Computed values

scheelite-type strontium molybdate [I41/a]
functional: DFT (r2SCAN)
volume: 14.7 Å³ per atom
experimental value: volume = 14.59 Å³/atom (diffraction)

IrLaSiN [P4/nmm]
functional: DFT (LDA)
volume: 16.1 Å³ per atom